DFT results

Compound	Symmetry	measured	Functional	Atomic volume [Å^3/atom]
Sn5Si2Ge3	R3m	-	PET-OMat-S (machine-learned potential)	29
ilmenite-type MgGeO3	R-3	volume = 9.67 Å³/atom (diffraction)	rigid-ion Morse (force field)	10
Li2TaNbO6	Amm2	-	DFT (PBE)	14
WTiNbVO8	Pm	-	DFT (PBEsol)	11
Pd2Ga	Pnma	volume = 14.54 Å³/atom (diffraction)	DFT (PBEsol)	14
scheelite-type AgReO4	-	volume = 14.18 Å³/atom (297 K, diffraction)	DFT (PBE)	15
reidite (ZrSiO4)	I41/a	volume = 10.09 Å³/atom (diffraction)	DFT (PBEsol)	10
tetragonal scheelite BiVO4	-	BiVO4 (Pbcn): volume = 13.51 Å³/atom (diffraction)	DFT (PBEsol)	13
KMg2AsS	I-4m2	-	optB88-vdW	30
Si4Sn3Ge	P-43m	-	DFT (PBEsol)	25
In6P4SbAs	C2	-	GFN1-xTB (tight binding)	28
wurtzite CdSe	P63mc	volume = 28.05 Å³/atom (diffraction)	Stillinger-Weber (force field)	28
Al3P2Sb	Imm2	-	DFT (PBEsol)	23
W3MoN4	Pmn21	-	r2SCAN meta-GGA	10